First-principles data

[AM05] MgCu2 in Fd-3m: volume per atom = 14.0 Å³ per atom; vs experimental value: volume = 14.42 Å³/atom (diffraction)
[revPBE+D3] tetragonal zinc phosphide: volume per atom = 17.6 Å³ per atom; vs experimental value: volume = 18.59 Å³/atom (diffraction)
[vdW-DF-cx] manganese phosphorus triselenide in #148: volume per atom = 22.6 Å³ per atom
[DFT-PBE] α-dysprosium: volume per atom = 31.9 Å³ per atom; vs experimental value: volume = 31.52 Å³/atom (diffraction)